Crystal, Symmetry, Case, measured, Functional, Result
Mo4CoP, I422, -, -, HISS, density of states within about 0.2 eV of the Fermi level 0.512 states/eV per atom
V2GaC, "R3m, No. 160", -, -, HSE12s, density of states within about 0.2 eV of the Fermi level 0.460 states/eV per atom; mean Fermi velocity 3.895 10⁵ m/s
ZrPd3, "I4/mmm, No. 139", -, -, DFT-PBEsol, density of states within about 0.2 eV of the Fermi level 0.382 states/eV per atom; mean Fermi velocity 4.787 10⁵ m/s; shear modulus (Hill average) 78.91 GPa; Young's modulus (Hill average) 208.2 GPa; elastic constant C11 254.1 GPa; elastic constant C12 160.5 GPa
W3NbC2N2, "Pmm2, No. 25", on the lattice of Ta3NbC2N2, -, DFT-HSE06, density of states within about 0.2 eV of the Fermi level 0.250 states/eV per atom
WRu2Ni, "I4/mmm, No. 139", on the lattice of WCo2Ni, -, DFT (LDA), density of states within about 0.2 eV of the Fermi level 0.810 states/eV per atom; mean Fermi velocity 5.011 10⁵ m/s; largest spin moment on one atom 0.000 μB
CuYIn, "P63/mmc, No. 194", -, -, DFT-r2SCAN, density of states within about 0.2 eV of the Fermi level 0.544 states/eV per atom; shear modulus (Hill average) 43.86 GPa; Young's modulus (Hill average) 110.6 GPa; Poisson's ratio (Hill average) 0.261; longitudinal speed of sound in a polycrystal 4.442 km/s; transverse speed of sound in a polycrystal 2.528 km/s
ScCu4In, "F-43m, No. 216", -, -, DFT-r2SCAN, density of states within about 0.2 eV of the Fermi level 0.098 states/eV per atom
La2Ag2O5, "C2/m, No. 12", -, -, DFT-PBEsol, density of states within about 0.2 eV of the Fermi level 0.281 states/eV per atom
Co2PdNi2, "C2/m, No. 12", -, -, DFT-HSE06, density of states within about 0.2 eV of the Fermi level 0.268 states/eV per atom; spin polarisation near the Fermi level -16.09 %; largest spin moment on one atom 2.350 μB
Sc2Au3Zn, "P-3m1, No. 164", -, -, rev-vdW-DF2, density of states within about 0.2 eV of the Fermi level 0.574 states/eV per atom
TaSn, P6/mmm, -, -, DFT-HSE06, density of states within about 0.2 eV of the Fermi level 0.459 states/eV per atom
ScIr2RhB2, Cmmm, -, -, MS0, density of states within about 0.2 eV of the Fermi level 0.326 states/eV per atom
Al2Y, I4/mmm, -, -, DFT-r2SCAN, "density of states within about 0.2 eV of the Fermi level 0.659 states/eV per atom; mean Fermi velocity 5.575 10⁵ m/s; Drude plasma energy (mean over directions) 6.275 eV; Drude plasma energy (in the basal plane) 7.171 eV; resistivity times mean free path, ρλ (mean over directions) 10.54 10⁻¹⁶ Ω m²; resistivity times mean free path, ρλ (in the basal plane) 8.586 10⁻¹⁶ Ω m²"
MgLaNi2Si2, P-3m1, -, -, DFT-PBEsol, density of states within about 0.2 eV of the Fermi level 0.635 states/eV per atom; shear modulus (Hill average) 61.17 GPa; Young's modulus (Hill average) 154.9 GPa; elastic constant C11 212.3 GPa; elastic constant C12 68.44 GPa; elastic constant C13 64.43 GPa
YHfB4, "P6/mmm, No. 191", -, -, DFT-PBEsol, density of states within about 0.2 eV of the Fermi level 0.222 states/eV per atom; shear modulus (Hill average) 207.9 GPa; Young's modulus (Hill average) 470.4 GPa; elastic constant C11 505.8 GPa; elastic constant C12 47.89 GPa; elastic constant C13 101.3 GPa
SnHg4Se2Te3, "Cm, No. 8", -, -, DFT-PBEsol, density of states within about 0.2 eV of the Fermi level 0.223 states/eV per atom; shear modulus (Hill average) 9.21 GPa; Young's modulus (Hill average) 26.02 GPa; Poisson's ratio (Hill average) 0.413; longitudinal speed of sound in a polycrystal 2.712 km/s; transverse speed of sound in a polycrystal 1.044 km/s
AuBiOS, "Cmme, No. 67", -, -, SCAN, density of states within about 0.2 eV of the Fermi level 0.038 states/eV per atom
Ti3Ga, "Pm-3m, No. 221", -, -, WC, density of states within about 0.2 eV of the Fermi level 0.979 states/eV per atom
LaAu2Cd2, "I4/mmm, No. 139", -, -, WC, density of states within about 0.2 eV of the Fermi level 0.502 states/eV per atom
Ta2Nb7, C2/m, -1% biaxial strain in the (100) plane, -, optB88-vdW, density of states within about 0.2 eV of the Fermi level 1.491 states/eV per atom
La4Zn3Ga, "R-3m, No. 166", -, -, DFT-PBEsol, density of states within about 0.2 eV of the Fermi level 1.013 states/eV per atom; shear modulus (Hill average) 27.08 GPa; Young's modulus (Hill average) 69.59 GPa; elastic constant C11 98.50 GPa; elastic constant C12 35.60 GPa; elastic constant C13 27.90 GPa
WV2C3, "Cm, No. 8", -, -, HSE12, density of states within about 0.2 eV of the Fermi level 0.164 states/eV per atom
LiCaRuGa3, "R3m, No. 160", -1.5% biaxial strain in the (0001) plane, -, OFR2, density of states within about 0.2 eV of the Fermi level 0.596 states/eV per atom
In2Al, P4/mmm, -, -, DFT-r2SCAN, "density of states within about 0.2 eV of the Fermi level 0.429 states/eV per atom; Drude plasma energy (mean over directions) 9.312 eV; Drude plasma energy (in the basal plane) 9.138 eV; Drude plasma energy (along c) 9.652 eV; resistivity times mean free path, ρλ (mean over directions) 8.318 10⁻¹⁶ Ω m²; resistivity times mean free path, ρλ (in the basal plane) 8.566 10⁻¹⁶ Ω m²"
PtAl4Sn, P4/mmm, on the lattice of PtAl4Ge, -, DFT-HSE06, density of states within about 0.2 eV of the Fermi level 0.149 states/eV per atom
Mg2Pd2Ga, "Immm, No. 71", -, -, DFT-PBEsol, density of states within about 0.2 eV of the Fermi level 0.356 states/eV per atom; shear modulus (Hill average) 34.80 GPa; Young's modulus (Hill average) 92.86 GPa; Poisson's ratio (Hill average) 0.334; longitudinal speed of sound in a polycrystal 4.671 km/s; transverse speed of sound in a polycrystal 2.331 km/s
FeCu4S4, "I-42m, No. 121", "+3% uniaxial strain along [001], other dimensions held", -, DFT-PBEsol, "density of states within about 0.2 eV of the Fermi level 0.350 states/eV per atom; spin polarisation near the Fermi level 90.69 %; largest spin moment on one atom 2.941 μB; energy relative to the unstrained cell 5.538 meV/atom; uniaxial stress, positive in tension 3.566 GPa"
SrNiRuGe2, "I-4m2, No. 119", -3% biaxial strain in the (001) plane, -, DFT-r2SCAN, "density of states within about 0.2 eV of the Fermi level 0.302 states/eV per atom; energy relative to the unstrained cell 18.29 meV/atom; mean in-plane stress, positive in tension -4.989 GPa"
AgLa3Y2, P4/mmm, -, -, vdW-DF-cx, density of states within about 0.2 eV of the Fermi level 1.522 states/eV per atom
ordered Ta0.5Nb0.5Pt, "C2/m, No. 12", +0.8% biaxial strain in the (001) plane, -, DFT-PBEsol, "density of states within about 0.2 eV of the Fermi level 0.801 states/eV per atom; energy relative to the unstrained cell 3.146 meV/atom; mean in-plane stress, positive in tension 3.854 GPa"
Co4N, Pm-3m, +3% biaxial strain in the (111) plane, "Co4N (Pm-3m): ordered moment 1.48 μB (film, for Co, 300 K, XMCD)", r2SCAN+rVV10, "density of states within about 0.2 eV of the Fermi level 0.872 states/eV per atom; spin polarisation near the Fermi level -77.66 %; largest spin moment on one atom 2.113 μB; energy relative to the unstrained cell 17.20 meV/atom; mean in-plane stress, positive in tension 9.393 GPa"
La2PdZnAs2O2, "P-4m2, No. 115", "+2.4% biaxial strain in the (110) plane, other dimensions held", -, DFT-PBEsol, "density of states within about 0.2 eV of the Fermi level 0.459 states/eV per atom; energy relative to the unstrained cell 11.40 meV/atom; mean in-plane stress, positive in tension 3.959 GPa"